Computed values

crystal; symmetry; case; functional; remark; result; observed
ErNi4Al8; I4/mmm; -; PBE; -; formation energy -0.59 eV/atom; -
Cd3HgZn2S6; Cm; -; RPBE; -; hole mass (harmonic mean over directions) 0.406 m_e; -
defect chalcopyrite HgGa2Se4; -; biaxially strained by -1% in the (110) plane; HSE06@PBE; -; calculated band gap 1.75 eV; unstrained HgGa2Se4 (I-4): band gap = 1.95 eV (300 K, unpolarized, optical absorption)
cubic Li3Bi; -; -0.75% uniaxial deformation along [111]; PBE+D3(BJ); -; "hole mass (harmonic mean over directions) 0.187 m_e; energy relative to the unstrained cell 0.341 meV/atom; uniaxial stress, positive in tension -0.807 GPa"; -
PbSiP2; P3m1; biaxially strained by -1% in the (0001) plane; PBE+D3(BJ); -; strain normal to the (0001) plane 0.219 %; -
R-phase BiFeO3; -; biaxially strained by +2.4% in the (0001) plane; PBEsol; -; volume 12.4 Å³/atom; unstrained BiFeO3 (R3c): volume = 12.36 Å³/atom (296 K, diffraction)
cubic SrWO3; -; constrained to the BaWO3 lattice; PET-OMAD-S (machine-learned potential); -; bulk modulus 169 GPa; -
Al2BN3; -; sheet, +2% biaxial strain in its plane; PBE+D3; -; electron affinity 1.85 eV; -
In7Te10; R32; biaxially strained by +1.2% in the (11-20) plane; HSE06@PBE; -; calculated band gap 1.66 eV; -
wurtzite ZnTe; P63mc; -; HSE06@PBE; -; calculated smallest direct gap 2.255 eV; ZnTe (P63mc): band gap = 2.3 eV (nanostructure, micro-photoluminescence of single nanowires at room temperature)
CSi2O6; C222; -; PBEsol; doubtful; hole mass (harmonic mean over directions) 2.368 m_e; -
SnMoS4; Cm; +1.6% uniaxial deformation along [010], cell otherwise fixed; PBE+D3(BJ); -; calculated band gap 0.00 eV; -
AgBiSeTe; R3m; biaxially strained by +2.4% in the (11-20) plane; HSE06@PBE; -; calculated band gap 0.99 eV; -
natrite (Na2CO3); -; -; revPBE+D3(BJ); -; mean electron effective mass 0.64 m_e; -
Ti3PtSi4; Pm; biaxially strained by +2% in the (001) plane; revTPSS; -; calculated band gap 0.00 eV; -
InGaSSe; -; sheet, -0.5% biaxial strain in its plane; PBEsol; -; calculated band gap 1.89 eV; -
TiSi3O8; C2/m; -; PBE; doubtful; mean electron effective mass 2.44 m_e; -
BiTeCl; P63mc; -; PBE+D3(BJ); doubtful; "mean electronic relative permittivity 9.493; long-wavelength refractive index (mean over directions) 3.081"; -
double perovskite Ba2YNbO6; -; -3% uniaxial deformation along [111]; PBEsol; without LO-TO splitting; highest zone-center phonon frequency 817 cm-1; unstrained Ba2YNbO6 (Fm-3m): highest zone-centre phonon = 806 cm⁻¹ (powder, Raman)
ScInN2; P3m1; -; WC; -; calculated band gap 1.43 eV; -
Ba2PdWO6; Fm-3m; constrained to the Ba2NiWO6 lattice; MACE-MPA-0 (machine-learned potential); -; "elastic constant C11 76.67 GPa; elastic constant C12 179.6 GPa; elastic constant C44 47.31 GPa"; -
Ti2Cl3I3; Amm2; +1% uniaxial deformation along [100]; optB88-vdW; -; net magnetic moment 0.00 μB/atom; -
Al7P3As4; C2; biaxially strained by -2% in the (001) plane; PBE; -; volume 21.8 Å³/atom; -
Co2HfSi2; I4/mmm; -1.2% biaxial strain in the (001) plane; PBEsol; -; "lattice constant a 3.645 Å; lattice constant c 9.609 Å; density 9.172 g/cm³; mean distance to the nearest neighbour 2.330 Å; shortest distance from Hf to its first shell of neighbours 2.826 Å; longest distance from Hf to its first shell of neighbours 3.015 Å"; -